DFT results

crystal	symmetry	case	functional	result	experiment
MoNbCu3Al3	P4mm	-	r²SCAN+rVV10+SOC	D(E) averaged from about 0.2 eV below to about 0.2 eV above EF 0.620 states/eV per atom	-
MgHf4InN2	No. 187	with the lattice vectors of MgTi4InN2	HSE	D(E) averaged from about 0.2 eV below to about 0.2 eV above EF 0.280 states/eV per atom	-
Ti3MoSi2	No. 42	+2% [010] uniaxial strain, lateral dimensions fixed	r²SCAN+SOC	D(E) averaged from about 0.2 eV below to about 0.2 eV above EF 0.756 states/eV per atom; strain-induced change in total energy 6.199 meV/atom; axial stress under uniaxial loading (tensile positive) 6.403 GPa	-
Pt2AuIn	P4/mmm	-	LDA	D(E) averaged from about 0.2 eV below to about 0.2 eV above EF 0.176 states/eV per atom; avg. Fermi velocity vF 5.180 10⁵ m/s	-
LaPtCu2	No. 160	-	BLYP	D(E) averaged from about 0.2 eV below to about 0.2 eV above EF 0.414 states/eV per atom; avg. Fermi velocity vF 4.799 10⁵ m/s	-
HfTi3	No. 123	-	OFR2	D(E) averaged from about 0.2 eV below to about 0.2 eV above EF 1.602 states/eV per atom; avg. Fermi velocity vF 3.329 10⁵ m/s	-
Zr3ScCd4	I4mm	on the lattice of Zr3ScAu4	HISS+SOC	D(E) averaged from about 0.2 eV below to about 0.2 eV above EF 0.340 states/eV per atom	-
WNbSi	No. 59	-	SCAN	D(E) averaged from about 0.2 eV below to about 0.2 eV above EF 0.468 states/eV per atom	-
Fe2CrCSn	No. 123	-1.5% uniaxial strain parallel to [001]	mBEEF	D(E) averaged from about 0.2 eV below to about 0.2 eV above EF 0.701 states/eV per atom; spin polarisation near the Fermi level -40.63 %; largest single-site spin moment (m_max) 2.381 μ_B; strain-induced change in total energy 1.996 meV/atom; axial stress under uniaxial loading (tensile positive) -3.430 GPa	-
MgHfZnGa	No. 47	with the lattice vectors of MgTiZnGa	r²SCAN+SOC	D(E) averaged from about 0.2 eV below to about 0.2 eV above EF 0.288 states/eV per atom; avg. Fermi velocity vF 6.708 10⁵ m/s	-
LiYTe2	No. 123	-	LDA	D(E) averaged from about 0.2 eV below to about 0.2 eV above EF 0.228 states/eV per atom; avg. Fermi velocity vF 2.777 10⁵ m/s	-
SrAg2Ga	R-3m	-	OFR2	D(E) averaged from about 0.2 eV below to about 0.2 eV above EF 0.488 states/eV per atom; avg. Fermi velocity vF 6.874 10⁵ m/s	-
MgCdTe2	No. 123	-	rSCAN	D(E) averaged from about 0.2 eV below to about 0.2 eV above EF 0.305 states/eV per atom; avg. Fermi velocity vF 3.550 10⁵ m/s	-
BaSrTa2O6	P4/mmm	+2.4% shear strain between [001] and [110]	HSE	D(E) averaged from about 0.2 eV below to about 0.2 eV above EF 0.210 states/eV per atom; strain-induced change in total energy 1.442 meV/atom; shear stress 1.482 GPa	-
Ti3In	I4/mmm	+1% uniaxial strain along [001]	r²SCAN	D(E) averaged from about 0.2 eV below to about 0.2 eV above EF 0.801 states/eV per atom; avg. Fermi velocity vF 2.738 10⁵ m/s; strain-induced change in total energy 0.670 meV/atom; axial stress under uniaxial loading (tensile positive) 1.217 GPa	-
MgTaSb	No. 129	with the lattice vectors of MgHfSb	MS-B86bl	D(E) averaged from about 0.2 eV below to about 0.2 eV above EF 0.776 states/eV per atom	-
CsCl-type YZn	-	under 1 GPa pressure	GGA-PBEsol	D(E) averaged from about 0.2 eV below to about 0.2 eV above EF 1.162 states/eV per atom; avg. Fermi velocity vF 2.829 10⁵ m/s; VRH shear modulus G 35.24 GPa; Young's modulus E in the Hill approximation 90.46 GPa; c11 98.72 GPa; c12 55.07 GPa	YZn (Pm-3m) at ambient pressure: C11 = 94 GPa, C12 = 46.5 GPa (single crystal, single-crystal measurement)
VTaNbIr	F-43m	-	r²SCAN	D(E) averaged from about 0.2 eV below to about 0.2 eV above EF 0.515 states/eV per atom	-
CrB-type YSi	No. 63	-1.6% uniaxial strain parallel to [100]	LDA	D(E) averaged from about 0.2 eV below to about 0.2 eV above EF 0.561 states/eV per atom; avg. Fermi velocity vF 4.134 10⁵ m/s; strain-induced change in total energy 2.483 meV/atom; axial stress under uniaxial loading (tensile positive) -2.364 GPa	-
Hf2TiC2	No. 166	-	optB88-vdW	D(E) averaged from about 0.2 eV below to about 0.2 eV above EF 0.481 states/eV per atom	-
BaAg2VS4	No. 23	-	r²SCAN	D(E) averaged from about 0.2 eV below to about 0.2 eV above EF 0.267 states/eV per atom; spin polarisation near the Fermi level 94.51 %; largest single-site spin moment (m_max) 1.026 μ_B	-
GdIr3Pt2	P6/mmm	-	GGA-PBEsol	D(E) averaged from about 0.2 eV below to about 0.2 eV above EF 0.814 states/eV per atom; spin polarisation near the Fermi level 0.13 %; largest single-site spin moment (m_max) 6.924 μ_B	-
AgCuIn2	I4/mmm	-	GGA-PBEsol	D(E) averaged from about 0.2 eV below to about 0.2 eV above EF 0.336 states/eV per atom; avg. Fermi velocity vF 10.75 10⁵ m/s; c11 111.2 GPa; c12 58.26 GPa; c13 75.49 GPa; c33 105.6 GPa	-
BaEu4Sc	No. 123	-	GGA-PBEsol	D(E) averaged from about 0.2 eV below to about 0.2 eV above EF 1.650 states/eV per atom; spin polarisation near the Fermi level 28.71 %; VRH shear modulus G 10.76 GPa; Young's modulus E in the Hill approximation 26.69 GPa; c11 29.97 GPa; c12 6.89 GPa	-